Calculated properties

Ta3NbAu (Cm) was studied in MACE-MPA-0 (machine-learned potential), where its bulk modulus equals 182 GPa.
YLu3B4 (Cm) was studied in DFT-PBEsol, where its bulk modulus equals 77 GPa.
As1 Fr4 P1 Zn1 (R3m, #160) was studied in hybrid DFT (HSE06), where its volume equals 47.2 Å³ per atom.
Within Stillinger-Weber (force field), ordered CdS0.4Te0.6 (Imm2, #44) (remark: without LO-TO splitting) is found to have a highest zone-center phonon frequency of 353 cm⁻¹.
strontium plumbate (C2/m, #12) was studied in r2SCAN+rVV10, where its computed band gap equals 1.27 eV. Measurements on SrPbO3 (Pnma) find a band gap of 1.76 eV (optical).
B2 Ga1 N2 P1 (I-4m2, #119) was studied in TM, where its computed smallest direct gap equals 0.879 eV.
Within DFT-PBEsol, Al7 As2 P2 Sb3 (R3m, #160) is found to have a lowest optical phonon at the zone centre (negative if imaginary) of 33.31 cm⁻¹.
ordered Mg0.75Hg0.25Te (Pm, #6) was studied in DFT-PBEsol, where its volume equals 33.7 Å³ per atom.
HfWGe2Si2 (P4mm) was studied in DFT (r2SCAN), where its density equals 10.10 g/cm³, its mean distance to the nearest neighbour equals 2.662 Å, its lattice constant a equals 3.289 Å, its lattice constant c equals 8.566 Å and its mean distance from the Hf site to its 10 nearest neighbours equals 2.849 Å.
chalcopyrite CuBSe2 (I-42d, #122) ((100) in-plane biaxial strain of -1.5%) was studied in DFT (r2SCAN), where its energy relative to the unstrained cell equals 3.666 meV/atom and its mean in-plane stress, positive in tension equals -2.348 GPa.
Within DFT (r2SCAN), Cu3 Pt1 Rh2 (Amm2, #38) (strained +6.75% in shear between [100] and [010]) is found to have a lowest optical phonon at the zone centre (negative if imaginary) of 111.0 cm⁻¹.
ordered Cs0.5Rb1.5AuBi (Pm, #6) was studied in r2SCAN+D3(BJ)-ATM (remark: doubtful), where its hole mass (harmonic mean over directions) equals 1.522 m_e.
C1 N1 Nb4 (C2/m, #12) was studied in AM05, where its density of states within about 0.2 eV of the Fermi level equals 0.418 states/eV per atom.
Fe1 Nb2 V3 (R-3m, #166) was studied in hybrid DFT (HSE06), where its bulk modulus equals 227 GPa.
Within PET-OMAD-S (machine-learned potential), Li2 Sb1 Sc1 (P4/mmm, #123) is found to have an elastic constant C44 of 38.23 GPa, a Poisson's ratio (Hill average) of 0.152, a longitudinal speed of sound in a polycrystal of 4.977 km/s, a transverse speed of sound in a polycrystal of 3.187 km/s and an elastic Debye temperature of 386.8 K.
Co1 Hf1 Ni1 Zr1 (Amm2, #38) was studied in hybrid DFT (HSE06), where its computed band gap equals 0.00 eV.
O4 S1 Se3 Te4 (Cm, #8) was studied in rVV10, where its mean electron effective mass equals 0.22 electron masses.
CsKSbF6 (P3m1) (on the lattice of CsKBiF6) was studied in hybrid DFT (HSE06), where its computed band gap equals 0.00 eV.
Within DFT (r2SCAN), caesium hexafluorotitanate (P-3m1, #164) (with the lattice vectors of Cs2HfF6) (remark: doubtful: two programs disagree under PBEsol) is found to have a birefringence (extraordinary less ordinary index) of -0.030.
Within AM05, As1 Ge3 Nb1 Ta1 (Cm, #8) is found to have a density of states within about 0.2 eV of the Fermi level of 0.566 states/eV per atom.
Within r2SCAN+D3(BJ)-ATM, elpasolite Na2LiAlH6 is found to have a formation energy of -0.32 eV per atom.
Within PBEsol+SOC, Gd1 Sc4 (I4/mmm, #139) is found to have a net magnetic moment of 0.00 μB per atom.
Within r2SCAN+SOC, Ga2AlN2As (P3m1) (at 6 GPa) is found to have a density of states within about 0.4 eV of the Fermi level of 0.106 states/eV per atom.
Within optB88-vdW, Pt1 Te5 (Cmmm, #65) (1.5 GPa) (remark: without LO-TO splitting) is found to have a highest zone-center phonon frequency of 158 cm⁻¹.